With RPBE, we obtain for α-tellurium(IV) oxide a static k value of 24. In the lab, it shows a static permittivity of 23.4 (single crystal, 298 K).

Calculations on dolomite calcium magnesium dicarbonate with PBE+D3 yield an effective isotropic shear modulus μ of 45.5 GPa, an E_iso of 118 GPa, a polycrystalline Poisson's ratio ν of 0.291, an elastic modulus C11 of 201 GPa, an elastic modulus C12 of 68.3 GPa and an elastic modulus C13 of 58.6 GPa. When it is measured, the shear modulus is 45 GPa (dolomite, isotropic polycrystalline average), the Young's modulus is 116.6 GPa (dolomite), the Poisson's ratio is 0.292 (trigonal, 298 K, Hill average from measured single-crystal stiffnesses, ultrasonic pulse), the C11 is 205 GPa (ultrasonic), the C12 is 71 GPa (ultrasonic) and the C13 is 57.4 GPa (ultrasonic).